[DFT (PBE)] orthorhombic NiPdCoFe (Pmmm, orthorhombic), +3% biaxial strain parallel to (100), zero out-of-plane strain: magnetic moment = 1.4 Bohr magnetons per atom [measured: unstrained NiPdCoFe (alloy, Fm-3m): saturation moment per atom 1.453 μB (50 K, isothermal magnetization)]